monoclinic InAl3P2SbAs [#8], biaxially strained by +2% in the (100) plane
functional: hybrid DFT (HSE06)
calculated bandgap: 1.4 eV

CdBi2S4 [R-3m], +0.75% uniaxial strain along [1-100]
functional: HSE06+D3
calculated bandgap: 1.7 eV

CaSnO3 [R-3], -1.5% biaxial strain in the (0001) plane
functional: TPSSh
calculated bandgap: 4.5 eV
experiment: unstrained CaSnO3 (R-3): band gap = 4.4 eV (powder, optical absorption)

tetragonal cerium iridium germanide CeIrGe3 [#107]
functional: DFT (r2SCAN)
calculated bandgap: 0.0 eV
experiment: band gap = 0 eV (a metal, no gap)

triclinic MgGa2SSe3 [#1], +2% strain along [001], no Poisson relaxation
functional: DFT (r2SCAN)
calculated bandgap: 2.5 eV

trigonal ordered Ta0.5Nb0.5N [#164]
functional: hybrid DFT (HSE06)
calculated bandgap: 0.0 eV

orthorhombic WTeO6 [#65]
functional: AM05
calculated bandgap: 1.2 eV

FeTl12 [Im-3]
functional: mBEEF
calculated bandgap: 0.0 eV

tetragonal LiZnBN2 [#119]
functional: hybrid DFT (HSE06)
calculated bandgap: 3.3 eV

orthorhombic Cs2AgAuCl5F [#42]
functional: BEEF-vdW
calculated bandgap: 1.2 eV

orthorhombic zinc lead oxide ZnPb3O4 [#38]
functional: mBJ
calculated bandgap: 1.3 eV

monoclinic C3H9ISn [#11]
functional: HSE06+D3(BJ)
calculated bandgap: 4.6 eV